Calculated properties

[DFT (LDA)] hexagonal RhSn [P63/mmc, #194]: density of states within about 0.2 eV of the Fermi level = 0.367 states/eV per atom, mean Fermi velocity = 7.787 10⁵ m/s
[r2SCAN+SOC] tetragonal CuMgSr [P4/nmm, #129]: density of states within about 0.2 eV of the Fermi level = 0.637 states/eV per atom
[rVV10] B19 AuTi, +1% equibiaxial strain in (001): density of states within about 0.2 eV of the Fermi level = 0.955 states/eV per atom, mean Fermi velocity = 2.891 10⁵ m/s, spin polarisation near the Fermi level = 21.52 %, largest spin moment on one atom = 0.694 μB, energy relative to the unstrained cell = 1.735 meV/atom, mean in-plane stress, positive in tension = 1.741 GPa [measured: unstrained AuTi (orthorhombic Pmma): ordered moment = 0.15 μB (for Ti, neutron diffraction)]
[DFT-HSE06] cubic TaAl3 (tantalum trialuminide) [Pm-3m, #221]: density of states within about 0.2 eV of the Fermi level = 0.429 states/eV per atom, mean Fermi velocity = 7.153 10⁵ m/s